Q: What does rev-vdW-DF2 give for Au replacing vanadium in Cu3Au-type Ir3V (1 in 8) (remark: doubtful: it includes the strain energy of another functional's geometry)?
A: The substitutional energy is 3.21 eV.

Task: estimate the DFT (r2SCAN) result for TiMn2Li2Se6 in P-31m, trigonal.
Answer: calculated density 4.824 g/cm^3, mean nearest-neighbor separation 2.594 Å, unit cell dimension a 6.357 Å, unit cell dimension c 6.348 Å and mean nearest-neighbour (NN) distance of lithium for a coordination number of 6 2.730 Å

Q: What does PET-OMAD-S (machine-learned potential) give for Ag substituting for Al (11-fold site) in Cu2Al3 in P-3m1 (1 in 18)?
A: The substitutional energy is -0.32 eV.

Task: estimate the hybrid DFT (HSE06) result for the (010) surface of SrAu2SiSe4 in I222 (7.7 Å film).
Answer: calculated lowest direct bandgap 2.485 eV

Q: What does DFT-LDA give for PdTe5 (100) in P2/m, monoclinic (20.3 Å film)?
A: The density of states within about 0.2 eV of the Fermi energy is 0.498 states/eV per atom.

Task: estimate the hybrid DFT (HSE06) result for YPt2Cu in P4/mmm.
Answer: density of states within about 0.4 eV of the Fermi energy 0.132 states/eV per atom

Q: What does DFT (r2SCAN) give for the (100) surface of MgTaRh2 in I4/mmm (8.4 Å film)?
A: The surface energy per unit area is 2.07 J/m2.

Task: estimate the DFT (r2SCAN) result for ZnBaO2 (100) in Pnma, orthorhombic (14.9 Å film).
Answer: calculated lowest direct bandgap 1.828 eV

Q: What does hybrid DFT (HSE06) give for Ag5Sn in R32?
A: The density of states within about 0.4 eV of the Fermi energy is 0.250 states/eV per atom.

Q: What does DFT (r2SCAN) give for AlIr5Mg2B2 in P4/mbm, tetragonal?
A: The unit cell dimension a is 9.385 Å and the unit cell dimension c is 2.921 Å.

Q: What does DFT (PBEsol) give for the (100) surface of Co2NiAl in I-4m2 (7.3 Å film)?
A: The surface energy per unit area is 2.57 J/m2.

Task: estimate the hybrid DFT (HSE06) result for GeO2 in Pna21.
Answer: calculated widest DOS gap near the Fermi level E_F 5.658 eV and calculated occupied-unoccupied gap 5.658 eV
As measured, GeO2 (rutile, P42/mnm) has a band gap of 4.68 eV (10 K, optical absorption).

Task: estimate the DFT (r2SCAN) result for Al3La3Si (010) in Imm2, orthorhombic (11.0 Å film).
Answer: surface energy per unit area 1.18 J/m2

Q: What does rMS-RPBEl give for Bi replacing Ge in Cu2GeSe3 in P31m, trigonal (1 in 6) (remark: doubtful: it includes the strain energy of another functional's geometry)?
A: The substitutional energy is -0.08 eV.

Task: estimate the hybrid DFT (HSE06) result for AuY (100) in Cmcm, orthorhombic (9.2 Å film) (remark: doubtful: it includes the strain energy of another functional's geometry).
Answer: surface energy per unit area 1.11 J/m2

Q: What does rev-vdW-DF2 give for InAlB2Sb3As in Cm, monoclinic?
A: The E_f is 0.28 eV/atom.

Task: estimate the DFT (r2SCAN) result for NiAs-type BaO in P63/mmc.
Answer: atomic volume 20.5 Å³/atom

Task: estimate the WC result for Zr2HfC3 (10-10) in P-3m1, trigonal (5.7 Å film) (remark: doubtful).
Answer: workfunction 3.58 eV

Task: estimate the MS-B86bl result for K replacing Ti in TiO2-II in Pbcn, orthorhombic (1 in 8) (remark: doubtful: it includes the strain energy of another functional's geometry).
Answer: substitutional energy 10.52 eV

Q: What does hybrid DFT (HSE06) give for the (100) surface of Hf2Nb3TiC6 in C2/m (9.5 Å film) (remark: doubtful: it includes the strain energy of another functional's geometry)?
A: The surface energy per unit area is 3.72 J/m2.

Q: What does HLE17 give for Co substituting for Mg in Mg2PN3 in Cmc21 (1 in 12)?
A: The net spin magnetic moment per cell is 3 Bohr magnetons and the largest single-site spin moment (m_max) is 2.492 Bohr magnetons.

Task: estimate the WC result for a neutral Y-site vacancy (next to 3 S and 3 Se) in Y3SeS2 in P-3m1, trigonal (24-atom cell, from the pure elements) (remark: doubtful: it includes the strain energy of another functional's geometry).
Answer: formation energy E_f 1.23 eV

Q: What does DFT (PBEsol) give for Ta replacing Ga in Ga2S2Te in I4_1md, tetragonal (1 in 16)?
A: The net spin magnetic moment per cell is 2 Bohr magnetons and the largest single-site spin moment (m_max) is 0.821 Bohr magnetons.

Q: What does hybrid DFT (HSE06) give for In4Ni3 (110) in C2/m, monoclinic (3.9 Å film) (remark: doubtful)?
A: The density of states within about 0.2 eV of the Fermi energy is 0.399 states/eV per atom.

Q: What does optB88-vdW give for TaNb2Se6H3 in Cm (remark: doubtful)?
A: The m_e* is 0.71 mₑ.

Task: estimate the vdW-DF result for Pt4Rh in I4/m, tetragonal.
Answer: density of states within about 0.4 eV of the Fermi energy 1.611 states/eV per atom

Q: What does hybrid DFT (HSE06) give for quaternary Heusler SnCoRhMn (110) in F-43m, cubic (8.6 Å film)?
A: The net magnetic moment μ is 1.45 Bohr magnetons per atom.

Task: estimate the PBEsol+DMFT result for MoScO2 in R-3m, rhombohedral.
Answer: maximum PM-phase persistent d-shell moment 0.637 Bohr magnetons, largest instantaneous d-shell magnetic moment 2.064 Bohr magnetons and mass enhancement m*/m 1.572

Q: What does DFT (PBEsol) give for ReTl2Cl2Br4 (001) in C2/m, monoclinic (5.9 Å film) (remark: not the ground state)?
A: The conduction band minimum below the vacuum level is 4.92 eV.

Q: What does DFT (r2SCAN) give for PbGeSi14C4 in P1, triclinic?
A: The density of states within about 0.4 eV of the Fermi energy is 0.046 states/eV per atom and the mixing energy relative to GeSi7C2 and PbSi7C2 in the Cm structure is 1.015 meV atom⁻¹.

Task: estimate the MACE-MPA-0 (machine-learned potential) result for As replacing S in Ba2SH2 in P-3m1, trigonal (1 in 6).
Answer: substitutional energy 2.48 eV

Q: What does DFT (PBEsol) give for ordered Cd0.5Hg0.5O (11-20) in R-3m, rhombohedral (5.2 Å film)?
A: The ionization potential (IP) is 5.35 eV.